According to PBE+D3(BJ), SbI$_{3}$Cl$_{8}$ (#2) (under uniaxial strain of +1% in the [100] direction) (remark: without LO-TO splitting) has a top zone-centre optical mode of 341 cm^-1. According to PET-OMAD-S (machine-learned potential), WSi3O8 (Cmmm) has a compression modulus of 276 GPa. At the DFT-PBE level, GaTiO$_{3}$ (#148) (remark: doubtful: it includes the strain energy of another functional's geometry) shows a heat of formation of -2.26 eV per atom. At the DFT (LDA) level, titanium orthosilicate (#65) shows a heat of formation of -3.17 eV per atom. At the DFT-PBEsol level, HgZnSSe (#156) (ε$_{biax}$ = +0.8% in the (0001) plane) shows a strain energy per atom of 0.829 meV atom⁻¹ and a half-trace of the in-plane stress tensor (compression negative) of 0.765 GPa. At the DFT-r2SCAN level, a sheet of HfTiS$_{2}$Se$_{2}$ (uniaxially strained by +1.5% along a shortest lattice vector, transverse dimensions unchanged) shows a VBM depth below vacuum of 5.93 eV. At the DFT-PBE level, HfZr$_{3}$O$_{8}$ (#115) (+3% biaxial strain in (001), no Poisson relaxation) shows a ⟨d$_{NN}$⟩ of 2.102 Å, a shortest bond length from Hf to its first coordination sphere of 2.095 Å and a distance from Hf to its farthest first-shell neighbor of 2.095 Å. When NbS2 (3-layer polytype, R3m) at ambient pressure is measured, the highest zone-centre phonon is 450 cm⁻¹ (Raman spectroscopy). According to PBE+D3(BJ), 2H-niobium disulphide (#194) (P = 4 GPa) (remark: without LO-TO splitting) has a top zone-centre optical mode of 415 cm^-1.